Computed values

[LC-ωPBE] GdCd4O(BO3)3 (Cm), on the r2SCAN structure: computed least direct gap = 9.29 eV
[PBE0] matlockite-type bismuthyl bromide: formation energy = -1.12 eV/atom [experiment: formation enthalpy -297 kJ/mol]
[PBE0] magnesite (magnesium carbonate) (R-3c): isotropic shear modulus = 68.7 GPa, isotropic Young's modulus = 172 GPa, isotropic Poisson's ratio = 0.248, elastic constant C11 = 260 GPa, elastic constant C12 = 76.5 GPa, elastic constant C13 = 57.3 GPa [experiment: shear modulus 67.93 GPa (calcite type, 298 K, Hill average of single-crystal stiffnesses, ultrasonic pulse), Young's modulus 169.7 GPa (magnesite), Poisson's ratio 0.251 (calcite type, 298 K, Hill average of single-crystal stiffnesses, ultrasonic pulse), C11 259 GPa (magnesite, 298 K), C12 75.6 GPa (magnesite), C13 59.6 GPa (Brillouin spectroscopy)]
[LAK] rock-salt potassium bromide (Fm-3m): elastic constant C33 = 48.0 GPa, elastic constant C44 = 5.4 GPa, elastic constant C66 = 5.4 GPa [experiment: C44 5.05 GPa (adiabatic)]
[revPBE+D3] Sr2Si5N8 (Pmn21): computed least direct gap = 3.43 eV [experiment: optical gap 4.4 eV (approximate, reflection spectrum)]
[BLYP] Bi2Cs3I6Cl3 (P-3m1) (remark: it relaxed far from the starting structure): formation energy = -1.17 eV/atom
[HSE06+D3] K3B6O10Br (R3m): computed least direct gap = 6.74 eV
[PBE] In2BP3O12 (P63/m): formation energy = -2.09 eV/atom
[LAK] cubic strontium fluoride (Fm-3m): computed band gap = 7.18 eV
[SCAN] C15 Cr2Zr (Fd-3m): formation energy = 0.12 eV/atom
[r2SCANh] hausmannite (trimanganese tetroxide), on the r2SCAN+U structure: computed least direct gap = 2.20 eV
[r2SCAN+rVV10] FeGeO6H6 (P1): bulk modulus = 91 GPa [experiment: FeGeO6H6 (tetragonal stottite, P42/n): bulk modulus 78.4 GPa (single crystal, 300 K, high-pressure single-crystal X-ray diffraction)]
[revPBE] NaOsO3 (Pnma): isotropic shear modulus = 87.8 GPa, isotropic Young's modulus = 219 GPa, isotropic Poisson's ratio = 0.249, elastic constant C11 = 256 GPa, elastic constant C12 = 67.2 GPa, elastic constant C13 = 123 GPa
[r2SCAN] KTaO3 (Pm-3m) (remark: the highest of several): LO phonon at Γ = 798 cm⁻¹
[LDA] Cs2In2(Te4O10)(TeO3)2 (P-1): formation energy = -1.52 eV/atom
[r2SCAN+rVV10] BaLiB9O15 (R-3c): computed band gap = 6.10 eV
[r2SCAN with independent particles and r2SCAN's gap] pyrite iron disulphide, on the r2SCAN structure (remark: at long wavelengths): refractive index = 3.90, birefringence = 0.000 [experiment: refractive index 2.5 (pyrite type, at 496 nm)]
[MS2] forsterite (Mg2SiO4) (Pnma): bulk modulus = 132 GPa [experiment: bulk modulus 129 GPa (olivine, single crystal, Brillouin scattering)]
[LC-ωPBE] Rb3Sb2Br9 (P-3m1), on the r2SCAN+rVV10 structure: computed least direct gap = 6.35 eV [experiment: optical gap 2.48 eV (at an unstated temperature)]
[r2SCANh] rhombohedral praseodymium aluminate: volume = 10.7 Å³/atom [experiment: volume 10.78 Å³/atom (diffraction)]
[B3LYP] hexagonal perovskite Ta4Ba5O15: formation energy = -3.29 eV/atom
[PBE] Hg3AsS4Cl (P63mc): lattice constant a = 7.557 Å, lattice constant c = 10.001 Å [experiment: a = 7.451, c = 9.003 Å (hexagonal)]
[G₀W₀@r2SCAN] diamond (carbon), on the r2SCAN structure: computed least direct gap = 7.60 eV [experiment: smallest direct gap 7.3 eV (diamond, 298 K)]
[G0W0 and the Wannier-Mott model, for the lowest exciton, which may be dark or indirect] chalcopyrite cadmium germanium arsenide, on the r2SCAN+rVV10 structure (remark: with the binding by the Wannier–Mott model): computed optical gap = 0.42 eV [experiment: band gap 0.57 eV]
[revTPSS] BaMnF4 (barium manganese fluoride) (Cmc21): computed least direct gap = 2.87 eV
[r2SCAN] Ru2CeSi2 (I4/mmm): spin moment of Ce = 0.83 μB
[vdW-DF2] HoVO4 (I41/amd): elastic constant C33 = 281 GPa, elastic constant C44 = 45.4 GPa, elastic constant C66 = 19.5 GPa [experiment: C33 310.5 GPa, C44 48.5 GPa, C66 16.1 GPa]
[G₀W₀@HSE06 with spin-orbit coupling] cubic nickel monoxide, on the r2SCAN+U structure: computed band gap = 5.00 eV [experiment: band gap 3.6 eV (direct)]
[r2SCANh] delta-aluminum oxide hydroxide (Pmn21): computed least direct gap = 7.87 eV
[PBEsol] CaGa2O4 (Pna21): formation energy = -2.29 eV/atom
[r2SCAN+D4] diamond cubic tin: TO phonon at Γ = 191 cm⁻¹, LO phonon at Γ = 191 cm⁻¹ [experiment: zone-centre TO phonon 200 cm⁻¹ (diamond, k = 0), zone-centre LO phonon 6 THz (α (diamond type))]
[optB88-vdW] Ag3CuS2 (I41/amd): formation energy = -0.08 eV/atom